[HSE06] Pt₈(SO₄)₇(SeO₄) (C2): volume per atom = 15.2 A^3/atom
[r²SCAN] monoclinic hafnia (P2₁/c), non-spin-polarized: volume per atom = 11.5 A^3/atom [experiment: HfO2 (P21/c): volume 11.53 Å³/atom (diffraction)]
[r²SCAN] Hg₃SeS₂ (C2): volume per atom = 26.2 A^3/atom
[HSEsol] Sc₃MoN₄ (I-43m): volume per atom = 10.6 A^3/atom
[r²SCAN+rVV10] CuIn2AsTe2 (Cc): volume per atom = 29.3 A^3/atom
[r²SCAN] SrCaMgWO6 (Pc): volume per atom = 12.0 A^3/atom
[r²SCAN] Y₄Bi₂O (I4/mmm): volume per atom = 25.5 A^3/atom
[r²SCAN] La₃AlTe₆ (Cmc2₁): volume per atom = 36.5 A^3/atom
[r²SCAN] LaNi₂Rh₃ (Cmmm): volume per atom = 16.0 A^3/atom
[HSE06] Ag2ZnSnTe4 (I-4): volume per atom = 32.4 A^3/atom
[r²SCAN] Na2In2SiS6 (Cc): volume per atom = 25.2 A^3/atom [experiment: volume 24.43 Å³/atom (293 K, diffraction)]
[HSE06] barium antimonate (BaSb₂O₆) (P-31m): volume per atom = 15.8 A^3/atom [experiment: volume 15.59 Å³/atom (294 K, diffraction)]
[r²SCAN] chalcopyrite AgAlS2 (I-42d): volume per atom = 21.2 A^3/atom [experiment: volume 20.80 Å³/atom (diffraction)]
[r²SCAN+U] MgMnHf₂O₆ (R3): volume per atom = 11.8 A^3/atom
[r²SCAN] dihafnium silicide (Hf₂Si) (I4/mcm): volume per atom = 18.5 A^3/atom
[HSE06+D3] CuPN₂ (I-42d): volume per atom = 9.3 A^3/atom